First-principles data

Crystal, Symmetry, Case, Functional, Remark, Result, experimental value
Zn2STe, P-4m2, -, HSE06@PBE, -, calculated largest spacing between adjacent energy levels near the Fermi level 1.736 eV; calculated E_gap (HOMO-LUMO) 1.736 eV, ZnS0.5Te0.5 (alloy): band gap 2.36 eV
BP, Imm2, "neutral missing B atom, 32-atom supercell at -1.2% (110) epitaxial strain", PW91, "doubtful: the moment doesn't fit the electron count, so bands are partly filled on this k-mesh", calculated largest spacing between adjacent energy levels near the Fermi level 0.290 eV; calculated E_gap (HOMO-LUMO) 0.000 eV, "undoped BP (F-43m): band gap 2.2 eV (powder, optical spectroscopy)"
W₂SSe₃, P3m1, -, DFT-PBE, -, calculated largest spacing between adjacent energy levels near the Fermi level 0.950 eV; calculated E_gap (HOMO-LUMO) 0.950 eV, -
Bi2Sb4Se2Te7, P1, -, DFT-PBEsol, -, calculated largest spacing between adjacent energy levels near the Fermi level 0.218 eV; calculated E_gap (HOMO-LUMO) 0.218 eV, -
Mg₂SSe, C2/m, -2.4% biaxial strain in the (112̄0) plane ({110} of the parent cubic lattice), HSE06@PBE, -, calculated largest spacing between adjacent energy levels near the Fermi level 2.802 eV; calculated E_gap (HOMO-LUMO) 2.802 eV, -
2H-GaCuO₂, -, "neutral missing O atom, 32-atom host supercell", HSE06+D3(BJ)-ATM, -, calculated largest spacing between adjacent energy levels near the Fermi level 2.240 eV; calculated E_gap (HOMO-LUMO) 2.240 eV, undoped GaCuO2 (delafossite): optical gap 3.6 eV (direct absorption edge)
Sr₃CaHF₇, Amm2, "neutral Ca self-interstitial, 24-atom host supercell", HSE06@PBE, -, calculated largest spacing between adjacent energy levels near the Fermi level 5.152 eV; calculated E_gap (HOMO-LUMO) 1.135 eV, -
CdTe, -, "Cl replacing Te, site fraction 1/16", DFT-PBE, doubtful, calculated largest spacing between adjacent energy levels near the Fermi level 0.642 eV, undoped CdTe (F-43m): band gap 1.45 eV (bulk)
WMo₃S₈, Pmm2, "Cr replacing Mo (site 3 of 3), 8.33% Cr doping", HSEsol, doubtful, calculated largest spacing between adjacent energy levels near the Fermi level 1.153 eV; calculated E_gap (HOMO-LUMO) 1.153 eV, -
PbHgS₂, R3m, "neutral missing Hg atom, 28-atom host supercell", DFT-PBEsol, -, calculated largest spacing between adjacent energy levels near the Fermi level 1.092 eV; calculated E_gap (HOMO-LUMO) 0.000 eV, -
ScIn3O6, R3, -, DFT (LDA), -, calculated largest spacing between adjacent energy levels near the Fermi level 2.273 eV; calculated E_gap (HOMO-LUMO) 2.273 eV, -
ZnZrO₃, R3c, -, DFT (LDA), -, calculated largest spacing between adjacent energy levels near the Fermi level 3.641 eV; calculated E_gap (HOMO-LUMO) 3.641 eV, -
MgZnO₂, P4̄m2, "Mn replacing Zn, site fraction 1/8", DFT (LDA), -, calculated largest spacing between adjacent energy levels near the Fermi level 1.054 eV; calculated E_gap (HOMO-LUMO) 0.301 eV, "MgZnO2 (alloy, P63mc): band gap 4.5 eV (film)"
In3GaP4, Amm2, "As substituting for P (next to 2 Ga and 2 In), under +2.25% of biaxial strain in the (001) plane, 1 in 16", DFT (LDA), -, calculated largest spacing between adjacent energy levels near the Fermi level 0.223 eV; calculated E_gap (HOMO-LUMO) 0.223 eV, "In0.75Ga0.25P (P63mc): band gap 1.6 eV (nanostructure, 10 K, photoluminescence assigned to band-to-band emission)"
hexagonal LaCl₃, -, "Br replacing Cl, site fraction 1/18", hybrid DFT (HSE06), -, calculated largest spacing between adjacent energy levels near the Fermi level 5.491 eV; calculated E_gap (HOMO-LUMO) 5.491 eV, "undoped LaCl3 (P63/m): optical gap 6.53 eV (10 K, luminescence excitation spectrum)"
YSc4InN6, C2/m, "Hf substituting for Sc (site 2 of 2), 1 in 12", DFT-PBEsol, -, calculated largest spacing between adjacent energy levels near the Fermi level 0.690 eV; calculated E_gap (HOMO-LUMO) 0.000 eV, -